Crystal & Space group & System & Theory & Remark & Result & observed \\
\hline
CdCl2 & Pnnm & (001) surface, 3.9 Å film & LDA & - & electron affinity (EA) 4.85 eV & - \\
ordered W$_{0.25}$Mo$_{0.75}$Te$_{2}$ & P$\bar{6}$m2 & neutral missing Te atom ($\mathrm{v_{Te}}$) (site 2 of 4), 36-atom cell, from the pure elements & MACE-MPA-0 (machine-learned potential) & doubtful: it includes the strain energy of another functional's geometry & ΔE$_{f}$ 2.03 eV & - \\
GaAlPAs & Pmm2 & neutral As interstitial, 32-atom cell, from the pure elements & r²SCAN & doubtful: it includes the strain energy of another functional's geometry & ΔE$_{f}$ 3.89 eV & - \\
SiC$_{7}$ & P$\bar{4}$3m & - & Tersoff (force field) & - & bulk modulus K 351 GPa & - \\
gallium monotelluride & - & 2D sheet & AM05 & - & valence band maximum below the vacuum level 5.11 eV & - \\
PdNi$_{5}$ & - & (100) slab, about 8 Å thick ({110} on the underlying cubic axes), with Co for the outermost Ni & r²SCAN & - & total magnetic moment per atom 1.10 μ_B/atom & - \\
Cd$_{3}$F$_{2}$Br$_{4}$ & I4/mmm & - & PET-MAD-S 1.6 (machine-learned potential) & - & formation enthalpy -1.44 eV atom⁻¹ & - \\
SrPbF4 & R-3m & - & GGA-PBE & - & formation enthalpy -3.16 eV atom⁻¹ & - \\
CrHf2CN2 & P3m1 & neutral Hf vacancy (next to 3 C and 3 N), 24-atom cell, from the pure elements & GGA-PBEsol & doubtful & ΔE$_{f}$ 5.08 eV & - \\
ZrTi$_{2}$N$_{3}$ & P$\bar{3}$m1 & neutral antisite Zr on the Ti sublattice ($\mathrm{Zr_{Ti}}$), 24-atom cell, from the pure elements & r²SCAN & - & ΔE$_{f}$ 0.23 eV & - \\
MnPdGe & - & (10-10) film, about 10 Å thick, with Hf for the outermost Pd & GGA-PBEsol & - & near-Fermi-level density of states (DOS, window half-width ≈ 0.2 eV) 0.701 states/eV per atom; spin polarization near the Fermi level 6.03 %; highest spin magnetic moment among all atomic sites 3.247 Bohr magnetons & - \\
ordered Mg$_{0.75}$Zn$_{0.25}$O & P$\bar{6}$m2 & neutral antisite Zn on the Mg sublattice ($\mathrm{Zn_{Mg}}$) (site 1 of 2), 32-atom cell, from the pure elements & MACE-MPA-0 (machine-learned potential) & - & ΔE$_{f}$ 2.54 eV & - \\
rock-salt MgSe & Fm-3m & (110) surface, 7.8 Å film & HSE06@PBE & - & theoretical band gap 2.18 eV & bulk MgSe (zincblende, F-43m): band gap = 4.0 eV \\
ordered Hf$_{0.5}$Ti$_{0.5}$N & P4/nmm & - & GGA-PBE & - & lattice parameter along the a axis 3.125 Å; unit cell dimension c 8.832 Å; mass density 9.796 g/cm^3; mean NN distance 2.122 Å; shortest nearest-neighbor distance 2.062 Å & - \\
TiTa & Cmmm & - & PET-OMat-S (machine-learned potential) & - & volume 17.7 Å^3/atom & - \\
(001)-oriented ordered Si$_{0.5}$Ge$_{0.5}$ surface & C2/c & 9.6 Å film, hydrogen-capped & LDA & - & electron affinity (EA) 4.03 eV & - \\
wurtzite ZnS & P63mc & - & PBE+D4 & - & theoretical band gap 2.30 eV & band gap = 3.91 eV (2H, 2 K, gap at Gamma) \\
InGaSSe & R3m & sheet, 1 layer & r²SCAN+D3(BJ) & - & cleaving energy 0.27 J m⁻² & - \\
(11$\bar{2}$0)-oriented Ti$_{2}$CN surface & R$\bar{3}$m & 4.5 Å film & LDA & - & E$_{vac}$ − E$_{F}$ 4.07 eV & - \\
monoclinic hafnium(IV) oxide & P2$_{1}$/c & neutral Cu interstitial defect ($\mathrm{Cu_{i}}$), 24-atom cell & GGA-PBEsol & - & total magnetic moment per cell 1 Bohr magnetons; highest spin magnetic moment among all atomic sites 0.183 Bohr magnetons & - \\
(100)-oriented YTiGe surface & P4/nmm & 8.0 Å film & PET-OMat-S (machine-learned potential) & - & surface energy per unit area 1.45 J m⁻² & - \\
Cd$_{6}$Te$_{5}$Se & P31m & - & Stillinger-Weber (force field) & - & elastic stiffness constant C$_{44}$ 19.58 GPa; Poisson's ratio from the Hill-averaged bulk and shear moduli 0.292; longitudinal acoustic velocity (polycrystalline average) 3.524 km s⁻¹; transverse acoustic velocity v$_{T}$ in polycrystalline form 1.910 km s⁻¹; Debye temperature from elastic constants 198.1 K & - \\
BaCu$_{2}$O$_{2}$ & I4$_{1}$/amd & - & r²SCAN & - & mass density 5.970 g/cm^3; mean NN distance 1.992 Å; lattice parameter along the a axis 5.726 Å; unit cell dimension c 10.06 Å; average bond length from Ba to its 2 closest atoms 2.626 Å & a = 5.722, c = 10.064 Å (diffraction) \\
LiCuIn$_{2}$Se$_{4}$ & I$\bar{4}$ & neutral antisite Cu on the Li sublattice ($\mathrm{Cu_{Li}}$), 32-atom cell & GGA-PBEsol & - & average outward displacement of the defect's nearest neighbors -0.095 Å; greatest distance moved by any host atom 0.096 Å & - \\